* rhombohedral Zn<sub>2</sub>SeTe (R3m), neutral Se vacancy (VSe), 28-atom supercell, elemental reference states: optB88-vdW (remark: doubtful: it includes the strain energy of another functional's geometry) formation energy 3.01 eV
* monoclinic Ga<sub>3</sub>Sn(010) (Cm), 10.5 Å thick: PBE+D3(BJ) near-Fermi-level density of states (DOS, window half-width ≈ 0.2 eV) 0.242 states/eV per atom
* orthorhombic TiRuIr<sub>2</sub>O<sub>8</sub> (Cmm2), neutral Ir vacancy (VIr) (site 2 of 2), 24 atoms per supercell: PBE near-Fermi-level density of states (DOS, window half-width ≈ 0.4 eV) 0.579 states/eV per atom
* CdI2-type PtSe<sub>2</sub>, Bi incorporated on the Se sublattice (BiSe), 1-in-18 replacement: PBE+D3(BJ) lattice parameter a 3.790 angstrom, length of lattice vector c 4.918 angstrom, mean distance between the dopant and its 3 nearest neighbours 2.716 angstrom, relative change in volume per atom 2.970 %
* FeB-type TiSi (Pnma): PBEsol formation energy from the elements -0.85 eV/atom [expt.: formation enthalpy = -39.2 kcal/mol (orthorhombic)]
* WC-type MoP(11-20), 8.0 Å thick: PBEsol E<sub>vac</sub> − E<sub>F</sub> 4.61 eV
* rhombohedral CdCl<sub>2</sub> (R-3m), isolated sheet, 2 ML: PET-MAD-S 1.6+D3(BJ) (machine-learned potential) cleaving energy 0.23 J/m2
* trigonal GaAlBAs<sub>3</sub> (P3m1): r2SCAN calculated energy band gap 0.53 eV
* wurtzite AlN (P6<sub>3</sub>mc): PBE mean atomic volume 10.6 Å³/atom [expt.: volume = 10.43 Å³/atom (diffraction)]
* tetragonal Ni<sub>2</sub>ZnO<sub>4</sub> (I4<sub>1</sub>/a): r2SCAN (remark: doubtful: it includes the strain energy of another functional's geometry) formation energy from the elements -1.27 eV/atom
* monoclinic NiCu (C2/m): PBEsol mean atomic volume 10.8 Å³/atom
* cubic SnPb<sub>3</sub>Te<sub>4</sub> (Pm-3m): PBE bulk modulus B 40 GPa